Crystal  Space group  Method  Remark  Highest optical phonon frequency at Γ [1/cm]  experiment
1T-PtS<sub>2</sub>  -  LAK  without LO-TO splitting  330  PtS2 (P-3m1): highest zone-centre phonon 343 cm⁻¹ (film, Raman)
rutile MnF<sub>2</sub>  -  BLYP  without LO-TO splitting  427  highest zone-centre phonon 476 cm⁻¹ (polarized Raman scattering at room temperature)
MnWO4  P2/c  r2SCAN+U, harmonic  without LO-TO splitting  872  highest zone-centre phonon 885 cm⁻¹ (wolframite, 298 K, highest Raman-active mode, Ag; infrared modes not listed, Raman spectroscopy)
MAX-phase V<sub>2</sub>GeC  -  PET-MAD, harmonic, on a structure that the potential relaxed and DFT didn't  without LO-TO splitting  663  -